Computed values

| crystal | space group | case | method | remark | result | expt. |
|---|---|---|---|---|---|---|
| MoCuAl10 | P-1 | neutral Al vacancy (next to 10 Al, 1 Cu and 1 Mo), 36-atom cell, from the pure elements | DFT-r2SCAN | - | E_f 0.43 eV | - |
| InSn₃Bi | P2₁/m | (010) surface, d_slab = 8.0 Å | PBEsol+D3(BJ) | doubtful: the cells may differ in a second way, such as a distortion that only some of them made, so their differences needn't come from the stated change | density of states within about 0.2 eV of the Fermi energy 0.390 states/eV per atom | - |
| Sc6Au5Ag | - | (010) film, about 7 Å thick ({110} on the underlying cubic axes), with Pd for the outermost Au | DFT-PBEsol | - | nearest-neighbor distance averaged over all atoms 2.765 Å; z_max − z_min of the atomic positions 4.695 Å; substituent–host NN distance in the slab 2.651 Å | - |
| Mo₂Cr | P-3m1 | (0001) surface, d_slab = 5.3 Å | SOGGA | - | surface energy 3.39 J m-2 | - |
| Y₂InSn₂ | P4/mbm | neutral vacant Sn site (Va_Sn), relative to the pure elements, supercell of 30 atoms | DFT-PBEsol | doubtful | E_f 1.30 eV | - |
| AgS₂ | Pa-3 | (001) surface, d_slab = 9.2 Å | HISS+SOC | - | density of states within about 0.2 eV of the Fermi energy 0.466 states/eV per atom | - |
| NiNbO₄ | C2/m | (001) surface, d_slab = 12.2 Å | DFT-r2SCAN | - | density of states within about 0.2 eV of the Fermi energy 0.128 states/eV per atom; spin polarization near EF 93.25 %; largest atomic spin magnetic moment 1.200 μB | - |
| Mg₂SiO₄ | Fd-3m | Ta-on-Mg substitution (Ta_Mg), 1 out of 8 | PBEsol+SOC | - | total magnetization of the cell 0.927 μB; largest atomic spin magnetic moment 0.606 μB; highest atom-resolved orbital moment mL in absolute value 0.065 μB | - |
| wurtzite-derived Mg₂PN₃ | - | In-on-Mg substitution (In_Mg), 1 out of 16 | DFT-PBEsol | doubtful: the moment doesn't fit the electron count, so bands are partly filled on this k-mesh | calculated widest gap in the density of states around EF 2.293 eV; calculated gap between the highest occupied and lowest unoccupied levels 0.000 eV | undoped Mg2PN3 (Cmc21): band gap 5.3 eV (powder, N K-edge X-ray emission and absorption spectroscopy) |
| Mo₂VReTe₈ | Imm2 | neutral vacant Te site (Va_Te) (site 3 of 4), 24-atom simulation cell | r²SCAN+rVV10 | - | average outward breathing displacement of the defect's nearest neighbours -0.076 Å; max. displacement of host atoms 0.095 Å | - |
| LaNi₃Cu₂ | P6/mmm | - | DFT-HSE06 | - | density of states within about 0.4 eV of the Fermi energy 0.347 states/eV per atom | - |
| Ca₈Ga₂Si | C2/m | - | WC | - | density of states within about 0.4 eV of the Fermi energy 0.618 states/eV per atom | - |
| RbMoPO₅Cl | P4/nmm | (100) surface, d_slab = 9.7 Å | DFT-HSE06 | - | ionization potential (IP) 6.62 eV | - |
| TiTaNi₂Si₂ | Amm2 | - | DFT-r2SCAN | - | density of states within about 0.4 eV of the Fermi energy 0.581 states/eV per atom | - |
| CoPd₃ | P4/mmm | (110) surface, d_slab = 7.6 Å | EAM (force field) | - | surface energy 1.71 J m-2 | - |
| Ta₃Mo₂ | I4/mmm | - | EAM (force field) | without LO-TO splitting | top zone-centre optical mode 203 cm-1 | - |
| CaLa₂RhO₆ | R-3 | - | DFT-r2SCAN | - | ΔEf -2.78 eV atom⁻¹ | - |
| Ag₂HgGeSe₂Te₂ | Fmm2 | (110) surface, d_slab = 12.3 Å | DFT-r2SCAN | doubtful: the cells may differ in a second way, such as a distortion that only some of them made, so their differences needn't come from the stated change | surface energy 0.33 J m-2 | - |
| HfGe₂Si₃N₈ | R-3m | In-on-Si substitution (In_Si), 1 out of 6 | MACE-MPA-0 (machine-learned potential) | - | ΔE_sub 4.35 eV | - |
| BaCuAlSi₂ | I-4m2 | Sn-on-Si substitution (Sn_Si), 1 out of 10 | DFT (LDA) | doubtful: it includes the strain energy of another functional's geometry | ΔE_sub 0.10 eV | - |
| CsAlTe₂ | C2 | I-on-Te substitution (I_Te) (4-fold site), 1 out of 16 | DFT-r2SCAN | doubtful: it includes the strain energy of another functional's geometry | ΔE_sub 0.70 eV | - |
| zircon-type ScVO4 | I41/amd | (110) surface, 9.6 Å film | DFT-HSE06 | - | ionization potential (IP) 8.80 eV | - |
| La₅Ru₂Au | Fmmm | Co-on-Ru substitution (Co_Ru), 1 out of 8 | MACE-MPA-0 (machine-learned potential) | - | ΔE_sub 0.67 eV | - |
| ordered Sn₀.₅Ge₀.₂₅Si₀.₂₅ | I-42d | neutral vacant Ge site (Va_Ge), relative to the pure elements, supercell of 32 atoms | DFT-PBEsol | doubtful | E_f 1.62 eV | - |